Calculated properties

Co2Al5 in P63/mmc, +0.8% biaxial strain in the (0001) plane by MEAM (force field) => energy relative to the unstrained cell 0.813 meV/atom, mean in-plane stress, positive in tension 1.204 GPa
LuInAsCl, 2D form by r2SCAN+D4 => mean in-plane Young's modulus of the sheet 58.56 N/m
orthorhombic GaAl2P2Sb in Imm2 by PBEsol (remark: doubtful) => static dielectric constant 13.2
trigonal ScAlN2 in P3m1, at 6 GPa by HSE06 => calculated smallest direct gap 4.537 eV
monoclinic Ge4S2SeTe in Pm by rev-vdW-DF2 => shortest distance from Te to its first shell of neighbours 2.789 Å, longest distance from Te to its first shell of neighbours 3.290 Å
orthorhombic Hf3MoN4 in Imm2, on the lattice of Hf3ZrN4 by TPSS => density of states within about 0.2 eV of the Fermi level 0.438 states/eV per atom
cubic Li2O in Fm-3m, at 4.5 GPa by HSE06@PBE => calculated band gap 6.78 eV; vs expt.: Li2O (Fm-3m) at ambient pressure: optical gap = 6.6 eV (optical absorption)
full-Heusler Co2FeIn by PBEsol => magnetic moment 1.28 μB per atom
ScInYN3 in P-3m1 by PET-OMAD-S (machine-learned potential) => lowest optical phonon at the zone centre (negative if imaginary) 73.01 cm⁻¹
trigonal SnPb3 in P3m1, at 1.5 GPa by LDA (remark: doubtful) => density of states at the Fermi level 0.209 states/eV per atom
hexagonal CaCdGeP2 in P63mc, -1% uniaxial strain along [11-20] by r²SCAN (remark: doubtful: the gap is so narrow that the bands may be crossed or inverted) => calculated smallest direct gap 0.134 eV
monoclinic InGa5N6 in Cm, +1% biaxial strain in the (001) plane by PET-OMat-S (machine-learned potential) => volume 12.6 Å³ per atom
monoclinic MnGeS2 in C2/m, -1.5% biaxial strain in the (001) plane by WC (remark: doubtful: the gap is so narrow that the bands may be crossed or inverted) => calculated band gap 0.14 eV
Sb2Br2ClI3, 2D form by HSEsol (remark: doubtful) => electron affinity 4.03 eV
orthorhombic Sc3GaN4 in Cmmm by HSE06 => calculated band gap 1.61 eV
Nb5S8, 2D form, +0.8% biaxial strain in its plane by RPBE (remark: doubtful) => density of states within about 0.2 eV of the Fermi level 0.377 states/eV per atom
rhombohedral KLiNb2S6 in R32 by LDA => volume 20.2 Å³ per atom
rhombohedral Zr3Hf3N8 in R-3m by BLYP => electron effective mass 0.29 electron masses
trigonal InGa5As2Sb4 in P3m1 by PET-MAD-S 1.6 (machine-learned potential) => bulk modulus 52 GPa
monoclinic W4S5Te3 in Cm, -2.4% biaxial strain in the (100) plane by PBE+D3(BJ) => calculated band gap 0.31 eV
orthorhombic HfVRe in Imma by PBE => volume 16.8 Å³ per atom
cubic KAlO2 by PBE => calculated smallest direct gap 3.037 eV
InGaN2 in Cm, +1% uniaxial strain along [010] by PBE => lattice constant a 12.56 Å, lattice constant b 3.420 Å, lattice constant c 8.028 Å, density 6.360 g/cm³, mean distance to the nearest neighbour 2.021 Å, shortest distance from Ga to its first shell of neighbours 1.960 Å
In5BN6 in P3m1 by r²SCAN => density 6.534 g/cm³, mean distance to the nearest neighbour 2.012 Å, lattice constant a 3.436 Å, lattice constant c 16.63 Å, mean distance from the In site to its 4 nearest neighbours 2.137 Å
tetragonal BaRu2Bi2 in I4/mmm by revPBE (remark: without LO-TO splitting) => highest zone-center phonon 188 cm⁻¹
Hf3NbC4 in Pm-3m, at 8 GPa by PBEsol (remark: doubtful) => density of states at the Fermi level 0.198 states/eV per atom
L12 La3In in Pm-3m, +2% biaxial strain in the (110) plane, other dimensions held by PBE (remark: without LO-TO splitting) => highest zone-center phonon 99 cm⁻¹
trigonal CrMnPBi in P3m1 by PET-OMat-S (machine-learned potential) => formation energy 0.01 eV per atom
hexagonal BN, +2% biaxial strain in the (0001) plane, other dimensions held by optB88-vdW => calculated band gap 3.32 eV; vs expt.: unstrained BN (h-BN, P63/mmc): band gap = 5.9 eV (approximate)
monoclinic In7AlAs6Sb2 in Pm by BLYP => volume 32.5 Å³ per atom
hexagonal SmLuCl6 in P-6 by TPSS => magnetic moment 0.62 μB per atom
cubic AuCu in Pm-3m by MS2 (remark: doubtful) => mean Fermi velocity 10.28 10⁵ m/s